Calculated properties

Q: What does TASK give for MgSe4SiTl2 (space group I-42m) (+2% biaxial strain in the (001) plane, other dimensions held)?
A: The theoretical E_gap is 1.8 eV.

Q: What does rVV10 give for ordered SnS1.5Se0.5 (space group P-1) (+1.6% biaxial strain in the (100) plane)?
A: The atomic volume is 25 Å^3/atom.

Q: What does HSE06+BSE give for beta-Y2Si2O7 (space group C2/m)?
A: The n(589 nm) with excitonic effects is 1.848.
In the lab, Y2Si2O7 (phase not stated) shows a refractive index of 1.731 (at 589 nm, least principal value).

Q: What does SevenNet-l3i5 (machine-learned potential) give for Bi2LaLi3 (space group P-3m1)?
A: The atomic volume is 25 Å^3/atom.
In experiments on it, the volume is 24.06 Å³/atom (200 K, diffraction).

Task: estimate the LDA+SOC result for VZn5 (space group P2/m) (on the lattice of ZrZn5).
Answer: DOS near EF (about ±0.2 eV) 0.463 states/eV per atom

Task: estimate the GGA-PBEsol result for ordered In0.2Ga0.6Al0.2P (space group Cm).
Answer: static dielectric constant ε0 13

Q: What does GGA-PBEsol give for BeGaAlSe4 (space group I-4)?
A: The elastic constant C13 is 37.80 GPa, the elastic constant C33 is 78.77 GPa, the elastic constant C44 is 42.21 GPa, the ν (Hill average) is 0.243, the longitudinal wave speed cL in a polycrystal is 4.495 km/s and the vt (polycrystal) is 2.618 km/s.

Q: What does CHGNet 0.3.0 (machine-learned potential) give for Co2FeSb (space group I4/mmm) (-0.5% biaxial strain in the (001) plane)?
A: The strain energy Es is 0.134 meV atom⁻¹ and the average in-plane stress (σxx + σyy)/2 (tensile > 0) is -0.288 GPa.

Q: What does DFT-LDA give for Cd3ZnTe4 (space group I-42m)?
A: The atomic volume is 32 Å^3/atom.

Task: estimate the GGA-PBEsol result for Cd2Zn2SeTe3 (space group R3m).
Answer: isotropic shear modulus μ (Hill approximation) 17.47 GPa, Hill Young's modulus EH 46.55 GPa, elastic constant C11 70.90 GPa, elastic constant C12 32.72 GPa and elastic constant C13 31.23 GPa

Q: What does HSE06 hybrid DFT give for AlCuGaTa (space group Pmmm)?
A: The atomic volume is 15 Å^3/atom.

Q: What does WC give for trigonal BaSi2 (space group P-3m1) (-2.25% biaxial strain in the (11-20) plane)?
A: The theoretical E_gap is 0.0 eV.
In the lab, unstrained BaSi2 (phase not stated) shows a band gap of 1.3 eV (indirect, approximate).

Q: What does M06-2X give for LaOBr (space group P4/nmm) (at 0.5 GPa)?
A: The theoretical direct band gap is 7.946 eV.
As measured, LaOBr (P4/nmm) at ambient pressure has an optical gap of 5.35 eV (powder, diffuse reflectance edge).

Task: estimate the DFT-LDA result for ordered Cs0.75Rb0.25MgBi (space group I4mm) (remark: doubtful: it includes the strain energy of another functional's geometry).
Answer: E_form -0.5 eV atom⁻¹

Task: estimate the r2SCAN meta-GGA result for cesium silver bismuth chloride double perovskite (-0.8% biaxial strain in the (001) plane).
Answer: strain energy Es 0.649 meV atom⁻¹ and average in-plane stress (σxx + σyy)/2 (tensile > 0) -0.425 GPa

Q: What does DFT-LDA give for BCRb (space group P63/mmc)?
A: The DOS near EF (about ±0.2 eV) is 0.088 states/eV per atom, the isotropic shear modulus μ (Hill approximation) is 97.05 GPa, the Hill Young's modulus EH is 233.0 GPa, the elastic constant C11 is 388.5 GPa, the elastic constant C12 is 85.79 GPa and the elastic constant C13 is 4.96 GPa.

Task: estimate the HSE06+D3(BJ) result for ordered SnS0.5Te0.5Se (space group Cm).
Answer: theoretical direct band gap 2.067 eV and directional harmonic mean hole mass ⟨1/mh*⟩⁻¹ 0.505 mₑ

Task: estimate the PET-OMat-S (machine-learned potential) result for Pb2SiGe2 (space group Cm).
Answer: E_form 0.3 eV atom⁻¹

Q: What does EAM (force field) give for ordered Mo0.5W1.5Ta (space group P-3m1)?
A: The softest optical mode frequency at q = 0 (negative if unstable) is 114.6 cm^-1.

Task: estimate the GGA-PBEsol result for GaIrMo4Nb2 (space group Pm) (remark: without LO-TO splitting).
Answer: ω_max(Γ) 296 cm^-1

Task: estimate the r2SCAN+rVV10 result for ordered HfSi0.75Ge0.25S (space group I-42m) (on the lattice of Nb4Si3GeS4).
Answer: softest optical mode frequency at q = 0 (negative if unstable) 109.3 cm^-1

Q: What does HSE06 hybrid DFT give for In2MgN4Sn (space group I-42m) (on the lattice of MgGa2SnN4)?
A: The theoretical E_gap is 1.9 eV.

Task: estimate the rVV10 result for Sb4Se3 (space group R-3m) (at 3 GPa).
Answer: softest optical mode frequency at q = 0 (negative if unstable) 39.18 cm^-1

Q: What does GGA-PBEsol give for Al2Ir3Mn3Ta3Tl (space group Imm2) (-0.75% biaxial strain in the (001) plane)?
A: The softest optical mode frequency at q = 0 (negative if unstable) is 89.11 cm^-1.